Calculations on orthorhombic W2MoSi6 (C222) with vdW-DF-C09 yield a calculated band-gap energy of 0.00 eV.
Calculations on a neutral O vacancy (site 4 of 6) in Hf2ZrNbO8 (Amm2) (24-atom cell, from the pure elements) with PW91 (remark: doubtful: it includes the strain energy of another functional's geometry) yield a formation energy E_f of 4.94 eV.
With PBEsol, we obtain for the (110) face of L10 CoPt (5.6 Å film) an average nearest-neighbour interatomic distance of 2.589 angstrom, a distance between the top and bottom atomic planes of the slab of 3.727 angstrom and a min. internuclear distance of 2.568 angstrom.
With r2SCAN, we obtain for the (11-20) face of trigonal FePtNi (P3m1) (5.3 Å film) a WF of 4.62 eV.
When Co (Fm-3m) is measured, the mean surface energy is 1.95 J/m² (solid at melting point). With PBEsol, we obtain for the (111) face of beta-cobalt (8.0 Å film) a surface energy of 2.45 J m⁻².
Calculations on the (111) face of L12 PtNi3 (Pm-3m) (6.2 Å film) with LDA (remark: doubtful: it includes the strain energy of another functional's geometry) yield a surface energy of 2.59 J m⁻².
With SevenNet-0 (machine-learned potential), we obtain for an O-on-N substitution (next to 3 Hf and 3 Ti) in trigonal HfZrTiN3 (P3m1) (1 in 12) a substitution energy of -1.28 eV.
With r2SCAN, we obtain for a S-on-F substitution in cubic lithium fluoride (Fm-3m) (1 in 27) a length of lattice vector a of 4.062 angstrom, a mean dopant–neighbour distance over the 6 closest atoms of 2.255 angstrom and a per-atom volume change ΔV/V0 of 5.458 %.
As measured, bulk AlH3 (R-3c) has an optical gap of 3.72 eV (powder, UV-vis diffuse reflectance absorption edge). With HSE06, we obtain for the (11-20) face of α-alane (aluminum hydride) (4.4 Å film) a calculated band-gap energy of 4.16 eV.
With PBE+D3(BJ), we obtain for a 2D form of monoclinic In3GaTe4 (Pm) (2 layers) a mh* (harmonic average over directions) of 1.260 m0.
Calculations on a slab model of the (10-10) surface of zinc telluride (about 7 Å thick, with Se for the outermost Te) with HSE06@PBE yield a calculated minimum direct energy gap of 2.759 eV.
In the lab, ZnSe (F-43m) shows a surface energy of 0.6 J/m² ((110) face, fracture energy, fracture experiments). With PET-OMat-S (machine-learned potential), we obtain for the (10-10) face of 2H-zinc selenide (13.8 Å film) a surface energy of 0.27 J m⁻².
With r2SCAN, we obtain for the (11-20) face of hexagonal HfNbC2 (P-6m2) (6.4 Å film) an average nearest-neighbour interatomic distance of 2.132 angstrom, a distance between the top and bottom atomic planes of the slab of 4.845 angstrom and a min. internuclear distance of 2.052 angstrom.
With PBEsol, we obtain for a 2D form of SnGeH (with Cl for the outermost H) a WF of 6.28 eV.
Calculations on the (10-10) face of cadmoselite (cadmium selenide) (3.7 Å film) with LDA yield an average nearest-neighbour interatomic distance of 2.529 angstrom, a distance between the top and bottom atomic planes of the slab of 1.863 angstrom and a min. internuclear distance of 2.529 angstrom.
With PET-OMat-S (machine-learned potential), we obtain for the (110) surface of TiMoNi4 (C2/m) (5.0 Å film) a surface energy of 2.52 J m⁻².
Calculations on tetragonal NaAgSc2Te2Se2 (P4/mmm) with LDA yield a formation energy per atom of -1.04 eV per atom.
Calculations on a neutral vacancy on the S sublattice (site 2 of 4) in orthorhombic W3MoS8 (Imm2) (24-atom cell, from the pure elements) with PBE+D3(BJ) yield a formation energy E_f of 3.46 eV.
With LDA, we obtain for the (11-20) face of trigonal LuCoTeSe (P3m1) (5.6 Å film) a surface energy of 1.06 J m⁻².
Calculations on In2Ga3As4Sb (Cm) with r2SCAN yield a calculated band-gap energy of 0.29 eV.
With PBE, we obtain for a neutral native Sn interstitial in rhombohedral SrSn2As2 (R-3m) (under +1.6% of biaxial strain in the (0001) plane, 35-atom cell, from the pure elements) (remark: doubtful: it includes the strain energy of another functional's geometry) a formation energy E_f of 3.71 eV.
Experimentally, PdTe2 (P-3m1) has a = 4.037, c = 5.126 Å (Cd(OH)2 type, 293 K, X-ray powder diffraction) and a density of 8.3 g/cm³ (Cd(OH)2 (C6) type, single crystal, X-ray density). With PBE, we obtain for 1T-palladium ditelluride a length of lattice vector a of 4.103 angstrom, a c-axis length of 5.214 angstrom, a calculated density of 7.901 g/cm³, an average nearest-neighbour interatomic distance of 2.738 angstrom and a min. internuclear distance of 2.738 angstrom.
Experiment gives MoO3 (Pnma) an ionisation energy of 9.5 eV. Calculations on a 2D form of molybdenum trioxide-II (P21/m) (3 layers) with LDA yield an ionisation energy of 8.56 eV.
With r²SCAN+D4, we obtain for the (110) face of tetragonal LaOBiTe2 (P4/nmm) (8.5 Å film) an ionisation energy of 4.54 eV.